DFT results

Compound  Space group  Case  Functional  Result  observed
Al2In3P3Sb2  Cm  -  r2SCAN  calculated minimum direct band gap 0.906 eV  -
bismuth indium oxide (BiInO3)  Pna21  -  HSE06  a-axis length 5.940 Å; lattice constant b 5.609 Å; lattice parameter c 8.510 Å; crystal density 8.711 g/cm³; average distance from each atom to its closest neighbor 2.143 Å; smallest interatomic separation 2.135 Å  a = 5.955, b = 5.602, c = 8.386 Å (diffraction, on the paper's own axes)
copper titanium telluride (Cu2TiTe3)  -  I-for-Te substitution (ITe) (next to 3 Cu and 2 Ti) in a sheet, with 16.7% iodine  r2SCAN-L  mean density of states in a window of roughly ±0.4 eV centred on E_F 0.617 states/eV per atom  -
calcium magnesium telluride (Ca4MgTe5)  Immm  -  r2SCAN  volume 31.4 Å³/atom  -
(001) intermetallic TaNbWMo3 surface  P21/m  film thickness 8.5 Å  SevenNet-l3i5 (machine-learned potential)  surface energy per unit area 3.18 J/m²  -
potassium palladium fluoride (K2PdF4)  P4/mmm  O-for-F substitution (OF), 1 of 16 replaced  SevenNet-l3i5 (machine-learned potential)  substitution energy 2.61 eV  -
Y2NiF8  C2/m  neutral F vacancy (next to 1 Ni and 1 Y), 33-atom cell  r2SCAN  net spin magnetisation per cell 5 μB; max. atomic spin moment m_s 1.752 μB  -
(111) Rb2PoBr6 surface  Fm-3m  film thickness 12.5 Å  PBEsol  ionization potential (IP) 6.42 eV  -